Simulation summary

When InPS2Se2 (space group P1) is calculated with WC, the calculated largest energy gap near the Fermi level is 1.880 eV and the calculated ε(lowest unoccupied) − ε(highest occupied) is 1.880 eV.
In the lab, ScVO4 (I41/amd) shows an optical gap of 3.49 eV (77 K, lowest band of the luminescence excitation spectrum). When scheelite-type scandium vanadate is calculated with SCAN0, the calculated largest energy gap near the Fermi level is 5.009 eV and the calculated ε(lowest unoccupied) − ε(highest occupied) is 5.009 eV.
When a neutral N vacancy (site 5 of 6) in Sc5Al3N8 (space group P4mm) (32-atom cell) is calculated with RS-DDH (remark: doubtful), the calculated largest energy gap near the Fermi level is 0.474 eV, the net μ_spin per cell is 0.000 μ_B and the highest spin magnetic moment among all atomic sites is 0.000 μ_B.
When a Pb-for-vanadium substitution (Pb_V) in VCa3N3 (space group No. 63) (1 in 4) is calculated with HISS, the calculated largest energy gap near the Fermi level is 1.186 eV, the calculated ε(lowest unoccupied) − ε(highest occupied) is 1.186 eV, the net μ_spin per cell is 1 μ_B and the highest spin magnetic moment among all atomic sites is 0.644 μ_B.
We ran HISS on VLa2MgO6 (space group No. 148) (remark: doubtful) and found that its calculated largest energy gap near the Fermi level is 4.090 eV.
We ran DFT-HSE06 on RuAsSe (space group No. 14) and found that its calculated largest energy gap near the Fermi level is 1.323 eV and its calculated ε(lowest unoccupied) − ε(highest occupied) is 1.323 eV.
When Li substituting for Zn in Zn3Si3WO12 (space group R3) (1 in 6) is calculated with OFR2, the calculated largest energy gap near the Fermi level is 2.782 eV and the calculated ε(lowest unoccupied) − ε(highest occupied) is 0.667 eV.
When Ga6InP7 (space group No. 146) is calculated with DFT (LDA), the calculated largest energy gap near the Fermi level is 1.310 eV and the calculated ε(lowest unoccupied) − ε(highest occupied) is 1.310 eV.
When Ag3AsS4 (space group Pmn21) is calculated with optB88-vdW (remark: doubtful), the calculated largest energy gap near the Fermi level is 0.820 eV.
When InSc3Y2N6 (space group No. 99) is calculated with DD-RSH-CAM, the calculated largest energy gap near the Fermi level is 1.363 eV and the calculated ε(lowest unoccupied) − ε(highest occupied) is 1.363 eV.
When neutral interstitial Fe (Fe_i) in Fe2YO4 (space group No. 12) (28-atom cell) is calculated with DFT-HSE06, the calculated largest energy gap near the Fermi level is 1.109 eV, the calculated ε(lowest unoccupied) − ε(highest occupied) is 1.109 eV, the net μ_spin per cell is 4 μ_B and the highest spin magnetic moment among all atomic sites is 3.875 μ_B.
We ran RS-DDH on rhodium trifluoride (RhF3) (space group No. 227) and found that its calculated largest energy gap near the Fermi level is 4.108 eV and its calculated ε(lowest unoccupied) − ε(highest occupied) is 4.108 eV.
We ran DFT-r2SCAN on an In-for-Al substitution (InAl) (site 6 of 7) in Al7P5As2 (space group No. 8) (1 in 21) and found that its calculated largest energy gap near the Fermi level is 1.819 eV and its calculated ε(lowest unoccupied) − ε(highest occupied) is 1.819 eV.
As measured, undoped CaF2 (Fm-3m) has a band gap of 11.8 eV. When a Zn-for-Ca substitution (ZnCa) in PbCl2-type calcium fluoride (1 in 8) is calculated with HISS, the calculated largest energy gap near the Fermi level is 9.724 eV and the calculated ε(lowest unoccupied) − ε(highest occupied) is 9.724 eV.
As measured, undoped SnCaN2 (R-3m) has a band gap of 2.3 eV (UV-vis diffuse reflectance). When a P-for-N substitution (PN) in SnCaN2 (space group No. 122) (1 in 16) is calculated with DFT-HSE06, the calculated largest energy gap near the Fermi level is 2.177 eV and the calculated ε(lowest unoccupied) − ε(highest occupied) is 2.177 eV.
When undoped CeO2 (Fm-3m) is measured, the band gap is 3.2 eV (bulk). We ran DFT-HSE06 on a neutral O vacancy defect (VO) in ceria (CeO2) (space group No. 225) (48-atom cell) and found that its calculated largest energy gap near the Fermi level is 3.070 eV, its calculated ε(lowest unoccupied) − ε(highest occupied) is 0.000 eV, its net μ_spin per cell is 2 μ_B and its highest spin magnetic moment among all atomic sites is 0.207 μ_B.